DFT results

Compound & Symmetry & Case & observed & Functional & Remark & Result \\
\hline
tetragonal TiH$_2$ & - & at 7.5 GPa & - & GGA-PBE & - & density of states within about 0.2 eV of the Fermi level 0.340 states/eV per atom; mean Fermi velocity 2.726 10⁵ m/s; Drude plasma energy (mean over directions) 3.266 eV; Drude plasma energy (in the basal plane) 3.188 eV; Drude plasma energy (along c) 3.418 eV; resistivity times mean free path, ρλ (mean over directions) 15.29 10⁻¹⁶ Ω m² \\
In$_2$PAs & R$\bar{3}$m, rhombohedral & - & - & GGA-PBE & - & density of states within about 0.2 eV of the Fermi level 0.529 states/eV per atom; mean Fermi velocity 6.986 10⁵ m/s \\
Ta$_2$VMoC$_2$ & P3m1, trigonal & - & - & r2SCAN meta-GGA & - & density of states within about 0.2 eV of the Fermi level 0.411 states/eV per atom; shear modulus (Hill average) 134.4 GPa; Young's modulus (Hill average) 344.3 GPa; elastic constant C11 483.7 GPa; elastic constant C12 158.7 GPa; elastic constant C13 146.4 GPa \\
hcp Cd & P6$_3$/mmc, hexagonal & at 4 GPa & - & r2SCAN meta-GGA & doubtful: the cell's symmetry or starting geometry may have kept it from a lower structure & density of states within about 0.2 eV of the Fermi level 0.293 states/eV per atom; mean Fermi velocity 11.73 10⁵ m/s \\
TiWRuC & P$\bar{6}$m2, hexagonal & - & - & WC & - & density of states within about 0.2 eV of the Fermi level 0.533 states/eV per atom \\
LaHg$_2$ & P6/mmm, hexagonal & - & - & GGA-PBEsol & - & density of states within about 0.2 eV of the Fermi level 0.684 states/eV per atom; mean Fermi velocity 5.562 10⁵ m/s; shear modulus (Hill average) 29.51 GPa; Young's modulus (Hill average) 76.55 GPa; elastic constant C11 138.3 GPa; elastic constant C12 54.11 GPa \\
MoP & P-6m2 & +4.5% biaxial strain in the (10-10) plane, other dimensions held & - & r2SCAN meta-GGA & - & density of states within about 0.2 eV of the Fermi level 0.415 states/eV per atom; mean Fermi velocity 5.829 10⁵ m/s; Drude plasma energy (mean over directions) 5.087 eV; resistivity times mean free path, ρλ (mean over directions) 12.20 10⁻¹⁶ Ω m²; energy relative to the unstrained cell 95.55 meV/atom; mean in-plane stress, positive in tension 21.27 GPa \\
breithauptite (NiSb) & P6$_3$/mmc, hexagonal & - & - & r²SCAN+rVV10 & - & density of states within about 0.2 eV of the Fermi level 0.446 states/eV per atom; mean Fermi velocity 6.712 10⁵ m/s \\
ZrAg$_2$Zn & Fm$\bar{3}$m, cubic & - & - & r²SCAN+rVV10 & - & density of states within about 0.2 eV of the Fermi level 0.342 states/eV per atom; mean Fermi velocity 6.046 10⁵ m/s \\
Ta$_3$Sb & Pm$\bar{3}$n, cubic & - & - & DFT-LDA & - & density of states within about 0.2 eV of the Fermi level 0.335 states/eV per atom \\
L1₁-ordered PtCu & - & at 10 GPa & - & r2SCAN meta-GGA & doubtful & density of states within about 0.2 eV of the Fermi level 0.375 states/eV per atom; Drude plasma energy (along c) 5.210 eV \\
VZr$_2$N$_3$ & I4/mmm, tetragonal & - & - & DFT-LDA & not the ground state & density of states within about 0.2 eV of the Fermi level 0.565 states/eV per atom; largest spin moment on one atom 0.000 μB \\
alpha-Ga & - & - & - & GGA-PBEsol & - & density of states within about 0.2 eV of the Fermi level 0.206 states/eV per atom; Drude plasma energy (mean over directions) 6.103 eV; resistivity times mean free path, ρλ (mean over directions) 16.58 10⁻¹⁶ Ω m² \\
TiWMoAl & F-43m & - & - & r2SCAN meta-GGA & - & density of states within about 0.2 eV of the Fermi level 0.984 states/eV per atom; mean Fermi velocity 2.592 10⁵ m/s; shear modulus (Hill average) 48.91 GPa; Young's modulus (Hill average) 135.8 GPa; elastic constant C11 221.6 GPa; elastic constant C12 194.4 GPa \\
rock-salt HfN & - & at 20 GPa & HfN (Fm-3m): plasma energy = 8.01 eV (film, 295 K, Drude-Lorentz fit to published optical spectra) & GGA-PBEsol & - & density of states within about 0.2 eV of the Fermi level 0.279 states/eV per atom; mean Fermi velocity 11.68 10⁵ m/s; Drude plasma energy (mean over directions) 9.749 eV; resistivity times mean free path, ρλ (mean over directions) 6.239 10⁻¹⁶ Ω m² \\
MgCuSn & F-43m & - & - & GGA-PBEsol & - & density of states within about 0.2 eV of the Fermi level 0.338 states/eV per atom; mean Fermi velocity 10.08 10⁵ m/s; shear modulus (Hill average) 38.89 GPa; Young's modulus (Hill average) 98.90 GPa; elastic constant C11 122.3 GPa; elastic constant C12 47.12 GPa \\
Mo & Im$\bar{3}$m, cubic & - & plasma energy = 5.78 eV (from infrared Drude fit, optical); Mo (Im-3m): product of resistivity and mean free path = 6.2 10⁻¹⁶ Ω m² (film, 295 K, by Fuchs' model, Fuchs-Sondheimer fit of resistivity against thickness) & PBE+SOC & - & density of states within about 0.2 eV of the Fermi level 0.621 states/eV per atom; mean Fermi velocity 7.812 10⁵ m/s; Drude plasma energy (mean over directions) 8.469 eV; resistivity times mean free path, ρλ (mean over directions) 6.130 10⁻¹⁶ Ω m² \\
alpha-Zr & P63/mmc & - & shear modulus = 36.8 GPa, Young's modulus = 94.5 GPa (hexagonal, 298 K), C11 = 143.5 GPa (hexagonal, single crystal, 298 K), C12 = 72.8 GPa (single crystal, ultrasonic) & GGA-PBEsol & - & density of states within about 0.2 eV of the Fermi level 1.127 states/eV per atom; mean Fermi velocity 3.276 10⁵ m/s; shear modulus (Hill average) 32.05 GPa; Young's modulus (Hill average) 86.77 GPa; elastic constant C11 145.6 GPa; elastic constant C12 70.26 GPa \\
Mg$_2$Ni$_3$P & R$\bar{3}$m, rhombohedral & - & - & r2SCAN meta-GGA & - & density of states within about 0.2 eV of the Fermi level 0.488 states/eV per atom; Drude plasma energy (mean over directions) 5.012 eV; Drude plasma energy (in the basal plane) 3.643 eV; Drude plasma energy (along c) 6.987 eV; resistivity times mean free path, ρλ (mean over directions) 10.50 10⁻¹⁶ Ω m²; resistivity times mean free path, ρλ (in the basal plane) 16.77 10⁻¹⁶ Ω m² \\
Cu & Fm$\bar{3}$m, cubic & +3% uniaxial strain along [111], other dimensions held & unstrained Cu (Fm-3m): plasma energy = 9.3 eV (optical constants), plasma energy = 8.88 eV (Drude fit to measured dielectric function), plasma energy = 8.8 eV (Drude fit to optical data) & GGA-PBEsol & - & density of states within about 0.2 eV of the Fermi level 0.303 states/eV per atom; mean Fermi velocity 10.79 10⁵ m/s; Drude plasma energy (mean over directions) 8.944 eV; Drude plasma energy (in the basal plane) 8.959 eV; Drude plasma energy (along c) 8.916 eV; resistivity times mean free path, ρλ (mean over directions) 6.665 10⁻¹⁶ Ω m² \\
fcc Ir & - & +3% biaxial strain in the (001) plane & Ir (Fm-3m): product of resistivity and mean free path = 3.8 10⁻¹⁶ Ω m² (film, 295 K, by Fuchs' model, Fuchs-Sondheimer fit of resistivity against thickness) & r2SCAN meta-GGA & - & density of states within about 0.2 eV of the Fermi level 0.940 states/eV per atom; mean Fermi velocity 7.735 10⁵ m/s; Drude plasma energy (mean over directions) 10.41 eV; Drude plasma energy (in the basal plane) 10.53 eV; Drude plasma energy (along c) 10.16 eV; resistivity times mean free path, ρλ (mean over directions) 3.809 10⁻¹⁶ Ω m² \\
hexagonal TaB$_2$ & - & -2.4% uniaxial strain along [11-20] & - & GGA-PBE & - & density of states within about 0.2 eV of the Fermi level 0.345 states/eV per atom; mean Fermi velocity 8.479 10⁵ m/s; energy relative to the unstrained cell 9.218 meV/atom; uniaxial stress, positive in tension -12.97 GPa \\
AlB2-type NbB$_2$ & P6/mmm, hexagonal & - & - & r2SCAN meta-GGA & - & density of states within about 0.2 eV of the Fermi level 0.327 states/eV per atom; mean Fermi velocity 8.532 10⁵ m/s; Drude plasma energy (mean over directions) 8.636 eV; Drude plasma energy (in the basal plane) 8.510 eV; Drude plasma energy (along c) 8.884 eV; resistivity times mean free path, ρλ (mean over directions) 6.040 10⁻¹⁶ Ω m² \\
CuAl & P3m1, trigonal & - & - & GGA-PBEsol & - & density of states within about 0.2 eV of the Fermi level 0.293 states/eV per atom; mean Fermi velocity 7.875 10⁵ m/s; Drude plasma energy (mean over directions) 6.873 eV; Drude plasma energy (in the basal plane) 6.852 eV; Drude plasma energy (along c) 6.916 eV; resistivity times mean free path, ρλ (mean over directions) 10.36 10⁻¹⁶ Ω m² \\